Computed values

When MnRhCoAl in P42/mmc is calculated with DFT-PBEsol, the mean atomic volume is 12 Å³/atom. We ran DFT-r2SCAN on Zr5Te4 in I4/m and found that its mean atomic volume is 25 Å³/atom. When it is measured, the volume is 24.74 Å³/atom (293 K, diffraction). We ran PET-OMAD-S (machine-learned potential) on LaBiIn2O6 in Pmn2_1 (-0.5% biaxial strain parallel to (010)) and found that its mean atomic volume is 14 Å³/atom. When Sr4As2ClBr in P-1 (1.5 GPa) is calculated with PET-MAD-S 1.6 (machine-learned potential), the mean atomic volume is 30 Å³/atom. When C4H5BrClN3 in P-1 (+1.5% biaxial strain in the (001) plane) is calculated with HSE06+D3, the mean atomic volume is 12 Å³/atom. In experiments on unstrained C4H5BrClN3 (P-1), the volume is 11.97 Å³/atom (158 K, diffraction). When tetragonal strontium stannate (-3% biaxial strain parallel to (001)) is calculated with N12, the mean atomic volume is 13 Å³/atom. When unstrained SrSnO3 (Pnma) is measured, the volume is 13.07 Å³/atom (diffraction). When Mn6PtAl in Pm-3 is calculated with MACE-MPA-0 (machine-learned potential), the mean atomic volume is 13 Å³/atom. We ran DFT (LDA) on Sr2CdH6 in P-3m1 and found that its mean atomic volume is 12 Å³/atom.